Computed values

When tetragonal B4Ce (#127) is calculated with r²SCANh, the formation enthalpy is -0.67 eV atom⁻¹.

We ran PBE0 on orthorhombic F3Sb (#40) and found that its calculated smallest direct band-gap energy Eg,dir is 6.94 eV.

We ran AM05 on rutile F2Mn (#136) and found that its mean atomic volume is 13.1 Å³/atom. Experimentally, it has a volume of 13.11 Å³/atom (diffraction).

We ran vdW-DF3-opt2 on cubic O3SrTi (#221) and found that its bulk elastic modulus is 182 GPa. In experiments on it, the bulk modulus is 174.2 GPa (cubic perovskite, calculated from measured elastic constants).